Calculated properties

Formula & Space group & Case & Method & Result & measured \\
\hline
KCu2F6 & I41/amd, #141 & - & DFT-r2SCAN & net magnetic moment 0.00 μB per atom & - \\
AgIn5Se8 & P-42m & - & r²SCAN+rVV10 & density 5.52 g/cm³; energy above competing phases 6 meV/atom; cohesive energy 3.34 eV/atom & - \\
LiOH & P4/nmm, #129 & compare: structure & DFT-PBE & volume in PBE 9.76 Å³ per atom; formation energy in PBE -1.557 eV per atom & volume 9.08 Å³/atom (diffraction), formation enthalpy -487.2 kJ/mol, or -1.683 eV/atom (tetragonal, 298 K) \\
NiS3 & P21/m, #11 & - & DFT-PBE & net magnetic moment 0.00 μB per atom & - \\
Ni3ZnC & Pm-3m & - & DFT-PBE & net magnetic moment 0.00 μB per atom & - \\
TiTa2Co3 & R-3m & - & DFT-PBE & volume 13.6 Å³ per atom & - \\
SrCuF4 & Cmc21, #36 & - & DFT-r2SCAN & formation energy -3.01 eV per atom & - \\
rhombohedral CoZrF6 & R-3, #148 & - & r²SCAN+U & bulk modulus 11 GPa & - \\
MnNi6BeTe & Amm2, #38 & - & a learned potential, which relaxed it where DFT didn't & volume, as a learned potential alone relaxes it 12.75 Å³ per atom; formation energy, as a learned potential alone relaxes it -0.158 eV per atom; energy above rivals, as a learned potential alone relaxes it 79 meV per atom & - \\
Ho3Al11 & Immm, #71 & - & DFT-PBE & shear modulus 33.7 GPa; Young's modulus 88 GPa & - \\
K2ZnI4 & P21/m, #11 & - & r²SCAN+rVV10 & formation energy -1.26 eV per atom & - \\
PbNb(BF4)F6 & P1, #1 & - & r²SCAN+rVV10 & formation energy -3.13 eV per atom & - \\
Zr3Rh4Ge4 & Immm & wavelength: 633, thickness: 10 & DFT-r2SCAN & least plasma energy over polarisations 2.38 eV; reflectance at 633 nm 53 %; plasmonic quality −ε1/ε2 at 633 nm 0.00; lightness L* 78; redness a* -1; yellowness b* 3 & - \\
In2Te3 & Cc, #9 & - & mBJ & calculated excess of the least direct gap over the band gap in mBJ 0.00 eV & - \\
LiGaSnSe4 & I-4, #82 & - & r²SCAN+rVV10 & density 4.65 g/cm³; energy above competing phases 25 meV/atom; cohesive energy 3.46 eV/atom & - \\
Pr2Al5Si & Amm2 & - & DFT-r2SCAN & density 4.41 g/cm³; energy above competing phases 29 meV/atom; states at Fermi level 0.15 per eV per atom & - \\
Li6NBr3 & Fm-3m, #225 & - & DFT-PBE & density 2.68 g/cm³; energy above competing phases 59 meV/atom; cohesive energy 2.96 eV/atom & - \\
NbSe2ICl & P-1, #2 & - & DFT-HSE06 & calculated least direct gap 1.95 eV & - \\
Ti2CoGa & Fm-3m, #225 & - & DFT-r2SCAN & bulk modulus 148 GPa & - \\
ordered Cs0.5Rb1.5O & P-4m2, #115 & - & DFT-r2SCAN & formation energy -1.05 eV per atom & - \\
Ti6Ru9Sn4 & I-4 & - & DFT-r2SCAN & calculated band gap 0.00 eV & - \\
CaCr2S4 & Fd-3m & - & DFT-r2SCAN & volume 20.9 Å³ per atom & - \\
AcBiFe2O6 & R3 & - & a switching path (energies and Berry phases in r²SCAN+rVV10) & ideal switching field 9.2 MV/cm & - \\
LaTeCl & P4/nmm, #129 & - & DFT-HSE06 & calculated least direct gap 1.20 eV & - \\
LiNi3O4 & Immm, #71 & - & DFT-HSE06 & band gap by HSE06 1.17 eV & - \\
RbIrF4 & C2/c, #15 & - & DFT-r2SCAN & volume 15.2 Å³ per atom & - \\
Ni2CoAl & P4/mmm, #123 & - & DFT-r2SCAN & formation energy -0.32 eV per atom & - \\
BeSiO3 & Cc, #9 & - & a learned potential, on a structure that the potential relaxed and DFT didn't & volume by a learned potential, on a structure that it relaxed and DFT didn't 11.70 Å³ per atom; formation energy by a learned potential, on a structure that it relaxed and DFT didn't -3.064 eV per atom; energy above rivals by a learned potential, on a structure that it relaxed and DFT didn't 120 meV per atom & - \\
zinc-blende MnSe & - & - & DFT-HSE06 & calculated least direct gap 3.22 eV & MnSe (F-43m): band gap 3.4 eV (film) \\
Mo4BeB3 & I4/mcm, #140 & - & DFT-PBE & net magnetic moment 0.00 μB per atom & - \\
FeGa2Se4 & I-4, #82 & - & DFT-r2SCAN & largest atomic moment 3.35 μB; magnetisation 0.00 T; lead of parallel spins over the best other order -5 meV per magnetic atom & - \\
AgCuFe2Te4 & Pm, #6 & - & DFT-r2SCAN & calculated band gap 0.38 eV & - \\